Computed values

the learned potential PET-MAD, at its own relaxed structure and not DFT's gives PbPt<sub>8</sub>Rh (space group I4/mmm) a MLIP-relaxed volume of 15.94 Å^3/atom, a MLFF-predicted E<sub>form</sub> after MLFF relaxation of -0.037 eV per atom and an energy relative to competing phases from a machine-learning potential at its own optimized geometries of 50 meV per atom.
DFT-r2SCAN gives germanium diphosphide (space group C2/m) a magnetization M of 0.00 μ_B/atom.
DFT-PBE predicts that PtRb<sub>2</sub>O<sub>2</sub> (space group Immm) has a density ρ of 6.96 g/cm3, a formation energy ΔE<sub>cp</sub> relative to the most competing phases of 72 meV per atom and a cohesive energy of 3.63 eV per atom.
DFT-r2SCAN gives Au<sub>7</sub>Pd<sub>2</sub>Sc (space group Cmmm) a calculated energy band gap of 0.00 eV.
DFT-r2SCAN gives molybdenum pentoxide (space group I4<sub>1</sub>/amd) a density ρ of 5.02 g/cm3, a cohesive energy of 5.68 eV per atom and a D(E<sub>F</sub>) of 0.285 per eV per atom.
GW (G0W0 from r2SCAN) predicts that tungsten oxytetrachloride (space group I4) has a calculated energy band gap of 3.61 eV.
DFT-r2SCAN predicts that YCa<sub>2</sub>N<sub>2</sub> (space group Pmmn) has an average volume per atom of 19.9 Å^3/atom.
DFT-r2SCAN gives SrEuTe2 (space group R-3m) a density ρ of 5.61 g/cm3, a formation energy ΔE<sub>cp</sub> relative to the most competing phases of 5 meV per atom and a cohesive energy of 4.13 eV per atom.
DFT-r2SCAN gives PdRb<sub>2</sub>Sb<sub>2</sub> (space group Cmcm) a magnetization M of 0.00 μ_B/atom.
DFT-r2SCAN gives Ga<sub>4</sub>Zn<sub>5</sub>Co<sub>3</sub> (space group P4/mmm) a density ρ of 8.15 g/cm3, a formation energy ΔE<sub>cp</sub> relative to the most competing phases of 110 meV per atom, a cohesive energy of 2.77 eV per atom and a D(E<sub>F</sub>) of 0.38 per eV per atom.
r2SCAN+U gives Ca4SnO6 (space group R-3c) a magnetization M of 0.00 μ_B/atom.
r2SCAN+rVV10 predicts that Co<sub>2</sub>TeO<sub>3</sub>Cl<sub>2</sub> (space group P2<sub>1</sub>/m) has an energy separation between spin-up and spin-down conduction band minima of 0.00 eV.
DFT-PBE gives LiBO (space group Pnma) a density ρ of 2.61 g/cm3, a cohesive energy of 4.95 eV per atom and a D(E<sub>F</sub>) of 0.01 per eV per atom.
DFT-r2SCAN predicts that Th3Al2 (space group P4/mbm) has a density ρ of 8.86 g/cm3, a formation energy ΔE<sub>cp</sub> relative to the most competing phases of 56 meV per atom, a cohesive energy of 5.25 eV per atom and a D(E<sub>F</sub>) of 1.41 per eV per atom. When it is measured, the density is 9.02 g/cm³ (tetragonal, powder, X-ray density).
DFT-r2SCAN gives ilmenite-type potassium metaantimonate a density ρ of 4.51 g/cm3, a formation energy ΔE<sub>cp</sub> relative to the most competing phases of 6 meV per atom and a cohesive energy of 4.16 eV per atom.
DFT-HSE06 predicts that Co<sub>2</sub>BaO<sub>4</sub> (space group P2<sub>1</sub>/m) has an enthalpy of formation of -1.77 eV per atom.
DFT-r2SCAN gives YCs<sub>3</sub>F<sub>6</sub> (space group Pm-3n) a magnetization M of 0.00 μ_B/atom.
DFT-r2SCAN predicts that Fe<sub>4</sub>Na<sub>3</sub>As<sub>4</sub> (space group P4mm) has a density ρ of 4.44 g/cm3, a formation energy ΔE<sub>cp</sub> relative to the most competing phases of 24 meV per atom, a cohesive energy of 3.37 eV per atom and a D(E<sub>F</sub>) of 0.31 per eV per atom.
r2SCAN+rVV10 gives TcTiS<sub>2</sub>Br<sub>2</sub> (space group P-1) a density ρ of 4.83 g/cm3, a formation energy ΔE<sub>cp</sub> relative to the most competing phases of 60 meV per atom and a cohesive energy of 4.56 eV per atom.
DFT-HSE06 predicts that scandium vanadate (space group P2/c) has a calculated energy band gap of 3.39 eV. Experiment gives ScVO4 (I41/amd) an optical gap of 3.49 eV (77 K, lowest band of the luminescence excitation spectrum).
DFT-r2SCAN predicts that Zr<sub>4</sub>GdKS<sub>6</sub> (space group P-3m1) has a magnetization M of 0.00 μ_B/atom.
DFT-r2SCAN gives AlSb2O6 (space group P42/mnm) an average volume per atom of 11.3 Å^3/atom.
DFT-PBE gives ZrSiH (space group Cmcm) an average volume per atom of 12.4 Å^3/atom.
r2SCAN+rVV10 predicts that Ge<sub>5</sub>As<sub>2</sub>Te<sub>8</sub> (space group P-3m1) has a density ρ of 6.33 g/cm3, a formation energy ΔE<sub>cp</sub> relative to the most competing phases of 37 meV per atom and a cohesive energy of 3.11 eV per atom. Experiment gives it a density of 6.31 g/cm³ (trigonal, X-ray density).